Simulation summary

formula & symmetry & system & method & remark & result & experiment \\
\hline
Mg4SSe2Te & Pm & - & PBEsol & doubtful & hole effective mass (harmonic mean over directions) 0.534 m₀ & - \\
MgCd$_2$Mn$_3$Te$_6$ & P4/mmm, no. 123 & at 2 GPa & MACE-MPA-0 (machine-learned potential) & - & average volume per atom 25.5 Å³ per atom & - \\
cadmium dibromide (CdBr$_2$) & - & free-standing 2D crystal & HSE06@PBE & - & E$_{vac}$ − E$_{VBM}$ 8.05 eV & - \\
Cr3Si-type Nb$_3$Rh & - & +1.6% biaxial strain in the (001) plane & PET-OMAD-S (machine-learned potential) & - & average volume per atom 17.0 Å³ per atom & unstrained Nb3Rh (Pm-3n): volume 16.73 Å³/atom (diffraction) \\
PdAuSn$_8$ & C222, no. 21 & -1% biaxial strain in the (001) plane & PBE & - & mean biaxial stress (tension positive) -0.925 GPa & - \\
Cd$_2$SeTe & P$\bar{4}$m2, no. 115 & - & MACE-MPA-0 (machine-learned potential) & - & lowest optical phonon frequency at Γ (imaginary shown as negative) 35.56 1/cm & - \\
Na3As-type trilithium phosphide & - & +2% biaxial strain in the (0001) plane & CHGNet 0.3.0 (machine-learned potential) & - & average volume per atom 15.3 Å³ per atom & unstrained Li3P (P63/mmc): volume 14.63 Å³/atom (167 K, diffraction) \\
AuCuSn2 & Pnnm & -2% uniaxial strain along [010] & r2SCAN & - & density of states within about 0.2 eV of the Fermi energy 0.300 states/eV per atom & - \\
Zn4S3Se & P3m1 & +1.5% biaxial strain in the (11-20) plane & PBEsol & - & lowest optical phonon frequency at Γ (imaginary shown as negative) 47.32 1/cm; mean high-frequency relative permittivity 6.382; long-wavelength index of refraction (isotropic average) 2.526 & - \\
NbW$_3$CN$_3$ & Cm, no. 8 & -1.5% biaxial strain in the (001) plane & PBE & - & largest Nb–ligand distance in the first coordination shell 2.216 angstrom; ε$_⊥$ (normal to the (001) plane) 0.923 % & - \\
SnSiO4 & F-43m & on the lattice of GeSiO4 & PBEsol & - & ⟨d$_{NN}$⟩ (Sn site, 4-fold coordination) 1.803 angstrom & - \\
BePbAs$_2$ & R3m, no. 160 & -3.6% uniaxial strain along [11-20], other dimensions held & PBE & - & density of states within about 0.2 eV of the Fermi energy 0.133 states/eV per atom; strain energy 9.927 meV atom⁻¹; uniaxial stress σ (positive in tension) -3.613 GPa & - \\
GaAl3AsSb3 & Cm & +1% biaxial strain in the (100) plane & HSE06@PBE & - & calculated minimum direct band gap 0.940 eV & - \\
Ti2NbTa2C5 & R3m & -1% uniaxial strain along [1-100] & LDA & - & density of states within about 0.2 eV of the Fermi energy 0.298 states/eV per atom; strain energy 1.634 meV atom⁻¹; uniaxial stress σ (positive in tension) -5.292 GPa & - \\
Ag$_3$NbS$_4$ & P$\bar{4}$3m, no. 215 & - & r2SCAN & - & arithmetic mean of the Voigt and Reuss shear moduli 11.60 GPa; E$_{VRH}$ 30.21 GPa; second-order elastic constant C$_{11}$ 55.76 GPa; second-order elastic constant C$_{12}$ 10.25 GPa; second-order elastic constant C$_{44}$ 7.13 GPa & - \\
Zr$_9$Fe$_7$Ga$_{14}$ & Fm$\bar{3}$m, no. 225 & - & PBE & - & average volume per atom 16.9 Å³ per atom & - \\